Calculated properties

compound; space group; system; functional; remark; result; lab value
MgScTi; #129; at the lattice parameters of MgScZr; PBEsol; -; out-of-plane (c-axis) ρλ product 29.61 10⁻¹⁶ Ω m²; -
VRuCu2; #123; -; HSE06; -; lowest zone-centre optic mode frequency (negative when imaginary) 162.3 cm⁻¹; -
TiV2Co6Sn3; #71; under 4 GPa; r2SCAN; -; "D(E) averaged from about 0.4 eV below to about 0.4 eV above EF 0.410 states/eV per atom; spin polarisation of the electronic states near the Fermi level 96.82 %; maximum spin magnetic moment on a single atom 1.210 Bohr magnetons"; -
Mg2CdHgSe4; #6; -; SevenNet-0 (machine-learned potential); -; cell volume per atom 30.0 Å^3/atom; -
Ba2CdGa2O6; #12; -; r2SCAN+D3(BJ)-ATM; -; cell volume per atom 16.0 Å^3/atom; -
Cd5Sn3Se8; #166; -; PBEsol; -; lowest zone-centre optic mode frequency (negative when imaginary) 40.11 cm⁻¹; -
Ge2Sn4Se5Te; #156; (11-20) plane strained biaxially by -0.5%; r2SCAN; -; "energy relative to the unstrained structure 0.281 meV per atom; average in-plane normal stress (+ tensile, − compressive) -0.332 GPa"; -
Rh2CdHg3; #65; -; PBEsol; -; B0 135 GPa; -
BaCo2Ge2; #139; -; MACE-MPA-0 (machine-learned potential); -; lowest zone-centre optic mode frequency (negative when imaginary) 92.29 cm⁻¹; -
t-Se; -; (0001) plane strained biaxially by -3%; r2SCAN+rVV10; -; cell volume per atom 25.7 Å^3/atom; unstrained Se (P3121): volume 26.10 Å³/atom (diffraction)
Cu2CdSnS2Se2; #5; -; r2SCAN; -; lowest zone-centre optic mode frequency (negative when imaginary) 53.46 cm⁻¹; -
MgSc2Ga; #225; -; BLYP; -; cell volume per atom 20.9 Å^3/atom; -
SrCa2F6; #162; (0001) plane strained biaxially by +0.8%; PET-OMat-S (machine-learned potential); -; cell volume per atom 17.5 Å^3/atom; -
Cr2In; I4/mmm; -; LDA; -; lowest zone-centre optic mode frequency (negative when imaginary) 165.2 cm⁻¹; -
Na3CdH5; #140; -; PBEsol; -; Debye temperature from elastic constants 330.8 K; -
Li4Se3S; P3m1; -; r2SCAN; -; calculated smallest valence-to-conduction band gap at the same k-point 0.678 eV; -
In2Al5Sb4As3; #160; under 2 GPa; GW (G0W0@PBEsol); -; calculated smallest valence-to-conduction band gap at the same k-point 1.205 eV; -
LiClF6; #148; -; PBEsol; -; "mean nearest-neighbor separation 1.834 Å; lattice constant c 5.294 Å"; -
Zn3CdO2S2; #5; (001) plane strained biaxially by +3%; r2SCAN; doubtful; "direction-averaged optical dielectric constant 5.443; direction-averaged n(0) 2.333"; -
Nb2TaMo; #12; -; PET-MAD-S 1.6 (machine-learned potential); -; ΔEf -0.04 eV/atom; -
CaPdAuP2; #119; -; SG4; -; D(E) averaged from about 0.2 eV below to about 0.2 eV above EF 0.243 states/eV per atom; -
Bi2Ge2O7; #12; at the lattice parameters of Bi2Si2O7; HSE06; -; calculated smallest valence-to-conduction band gap at the same k-point 3.126 eV; -
Li2CrOF5; #8; -; r2SCAN; -; lowest zone-centre optic mode frequency (negative when imaginary) 107.5 cm⁻¹; -
rutile VO2; #136; under 10 GPa; r2SCAN+SOC; -; magnetic moment 0.33 Bohr magnetons per atom; -
Hg4TeS3; #215; -; Stillinger-Weber (force field); -; cell volume per atom 27.1 Å^3/atom; -
Rb2TlPO4; #121; -; mBJ; doubtful; hole eff. mass (directional harmonic avg.) 4.180 m₀; -
TiTa4Mo; #12; -1.5% [100] uniaxial strain; r2SCAN; -; cell volume per atom 17.3 Å^3/atom; -
hexagonal diamond Si; P63/mmc; +3% biaxial strain in the (10-10) plane; r2SCAN; -; cell volume per atom 21.1 Å^3/atom; unstrained Si (Fd-3m): volume 20.02 Å³/atom (300 K, diffraction)
Mg3Y2Sc; #123; -; PBEsol; -; room-temperature resistivity 49.7 micro-ohm cm; -
Ta4GaAlC2; #187; -; r2SCAN; -; D(E) averaged from about 0.2 eV below to about 0.2 eV above EF 0.326 states/eV per atom; -
MgAl2S4; #111; -; LDA; -; static k value 7.5; -
Nb4GaSi; #97; at the lattice parameters of Zr4GaSi; MS2; -; D(E) averaged from about 0.2 eV below to about 0.2 eV above EF 0.789 states/eV per atom; -